DFT results

Q: What does MACE-MPA-0 (machine-learned potential) give for ScYGe2O7 (C2) ((001) biaxial strain, ε = -2.4%)?
A: The E_strained − E_unstrained is 9.218 meV per atom and the average in-plane stress (σxx + σyy)/2 (tensile > 0) is -4.629 GPa.

Q: What does r2SCAN+SOC give for Zr3HfB4 (Cm)?
A: The formation energy from the elements is -0.74 eV per atom.

Task: estimate the r²SCAN result for AgAsSe (P-3m1) (at the lattice parameters of CuAsSe).
Answer: ρλ along the c-axis 47.83 10⁻¹⁶ Ω m²

Task: estimate the MS1 result for MoP (Pnma).
Answer: average volume per atom 14.4 Å^3/atom
Experiment gives MoP (P-6m2) a volume of 14.35 Å³/atom (diffraction).

Task: estimate the GGA-PBEsol result for Ra2SeF2 (I4/mmm).
Answer: electron effective mass m* 0.24 m_0

Task: estimate the rVV10 result for PoTe3Se8 (C2).
Answer: electron effective mass m* 0.08 m_0

Task: estimate the PET-OMAD-S (machine-learned potential) result for Hf3NbC4 (Pmmm).
Answer: formation energy from the elements -0.95 eV per atom

Q: What does r²SCAN give for Al2CuAgO4 (P-6m2) ((0001) biaxial strain, ε = -0.5%)?
A: The E_strained − E_unstrained is 0.749 meV per atom and the average in-plane stress (σxx + σyy)/2 (tensile > 0) is -1.973 GPa.

Q: What does r²SCAN give for Li3YSc2S3Te3 (P31m) (+1.6% biaxial strain in the (10-10) plane, other dimensions held) (remark: without LO-TO splitting)?
A: The top zone-centre optical mode is 355 cm⁻¹.

Q: What does r2SCAN+rVV10 give for GeSi3 (R-3m)?
A: The calculated minimum vertical band gap is 1.448 eV.

Task: estimate the GGA-PBEsol result for AlMgY (Imma).
Answer: formation energy from the elements -0.29 eV per atom

Task: estimate the r2SCAN+D3(BJ) result for Cu2SiO3 (Cmc21) ((100) biaxial strain, ε = +1.6%).
Answer: average volume per atom 12.5 Å^3/atom